Calculated properties

## cesium metaarsenite (CsAsO₂) (space group Pbcm)
HSE06 results
computed band gap: 5.1 eV

## karrooite (magnesium dititanate)
HSE06 results
computed band gap: 4.5 eV
lab value: band gap 3.6 eV (298 K)

## magnesium germanium arsenide (MgGeAs₂) (space group I4̄2d)
HSE06 results
computed band gap: 1.6 eV

## Lu₃Ru₃GeAs₂ (space group P3m1)
r2SCAN results
computed band gap: 0.0 eV

## sodium aurate (NaAuO₂) (space group Cmcm)
HSE06 results
computed band gap: 2.8 eV

## Tl2O (space group P-3m1)
DD-r2SCANH with spin-orbit coupling results
computed band gap: 0.7 eV

## BaMg₂Si₂ (space group I4/mmm)
HSE06 results
computed band gap: 0.0 eV

## Li₃Al₂Nb₃O₁₂ (space group R3)
HSE06 results
computed band gap: 4.7 eV

## ThZr(CN2)N2 (space group P4mm)
HSE06 results
computed band gap: 3.3 eV

## Zn₂Te (space group Fm3̄m)
r2SCAN+rVV10 results
computed band gap: 0.0 eV

## Na₂LiBP₂ (space group P2₁/c)
HSE06 results
computed band gap: 2.4 eV

## LiAsH₂ (space group C2)
r2SCAN+rVV10 results
computed band gap: 2.3 eV

## Cs₃In₄Ga₅ (space group I4̄m2)
HSE06 results
computed band gap: 0.4 eV

## RaTeI (space group Pma2)
r2SCAN+rVV10 results
computed band gap: 0.9 eV

## CsNdO₂ (space group P6₃/mmc)
r2SCAN results
remark: 4f levels left out
computed band gap: 3.4 eV

## LiMgSCl (space group Pmn2₁)
HSE06 results
computed band gap: 5.0 eV

## chlorogermane (GeH₃Cl) (space group Cmc2₁)
HSE06 results
computed band gap: 6.0 eV

## NaCaIBr₂ (space group C2/m)
DD-RSH-CAM with spin-orbit coupling results
computed band gap: 6.8 eV

## Li₄UO₅ (space group I4/m)
r2SCAN results
computed band gap: 2.4 eV

## SrMg₅As₄ (space group P3̄m1)
r2SCAN results
computed band gap: 1.5 eV

## Na₂MgSnTe₄ (space group I4̄2m)
an optimally tuned hybrid with spin-orbit coupling results
computed band gap: 1.5 eV

## BaCuP (space group I41md)
r2SCAN+rVV10 results
computed band gap: 0.4 eV

## Rb₂PdTe₂ (space group Immm)
r2SCAN+rVV10 results
computed band gap: 0.8 eV

## elpasolite Cs₂KInF₆
HSE06 results
computed band gap: 7.8 eV

## Ba₂MgMoO₆ (space group Fm3̄m)
HSE06 results
computed band gap: 3.6 eV
lab value: band gap 2.7 eV (powder, diffuse reflectance)

## Sc₃Sb (space group Pm3̄m)
r2SCAN results
computed band gap: 0.0 eV

## Ba₂Sc₂O₅ (space group Pbam)
HSE06 results
computed band gap: 4.2 eV

## TiNbS6 (space group Pm)
HSE06 results
computed band gap: 0.7 eV

## RaIF (space group P4/nmm)
GW (G₀W₀@r2SCAN) results
computed band gap: 6.5 eV

## Cs₂KSb (space group F4̄3m)
r2SCAN results
computed band gap: 1.4 eV

## LaThN₂I (space group I4mm)
HSE06 results
computed band gap: 2.5 eV

## BaZrN2 (space group P4/nmm)
r2SCAN+rVV10 results
computed band gap: 1.4 eV
lab value: band gap 1.97 eV (polycrystal, optical absorption edge)